fluorite-type ErH2; LDA+U; density of states within about 0.2 eV of the Fermi energy 2.299 states/eV per atom; avg. Fermi velocity vF 0.522 10⁵ m/s; spin polarisation in the vicinity of the Fermi level -90.06 %; largest atomic spin magnetic moment 2.505 μB [observed: ordered moment = 2.75 μB (powder, for Er, 166Er Mössbauer hyperfine field)]
Y2Pt2Cu (Immm); BEEF-vdW (remark: doubtful: the average over energy may be far from the value at the Fermi level itself, and can even change the other way); density of states within about 0.2 eV of the Fermi energy 0.566 states/eV per atom
Mg2ScCu (No. 216), keeping the Mg2ScPd lattice; WC; density of states within about 0.2 eV of the Fermi energy 0.636 states/eV per atom; avg. Fermi velocity vF 3.865 10⁵ m/s
CuAgHgSnSe2Te2 (No. 5); DFT (r2SCAN); density of states within about 0.2 eV of the Fermi energy 0.080 states/eV per atom
InTe (No. 225); MS1; density of states within about 0.2 eV of the Fermi energy 0.455 states/eV per atom; avg. Fermi velocity vF 10.24 10⁵ m/s
NiPtGe (No. 216); WC; density of states within about 0.2 eV of the Fermi energy 0.576 states/eV per atom; avg. Fermi velocity vF 5.073 10⁵ m/s
BaSr2Mg (No. 99); DFT (PBEsol); density of states within about 0.2 eV of the Fermi energy 1.098 states/eV per atom; avg. Fermi velocity vF 2.519 10⁵ m/s; Hill shear modulus 8.58 GPa; Hill Young's modulus EH 21.40 GPa; elastic stiffness c11 25.55 GPa; elastic stiffness c12 4.70 GPa
Pd5Pb (No. 155); hybrid DFT (HSE06); density of states within about 0.2 eV of the Fermi energy 0.411 states/eV per atom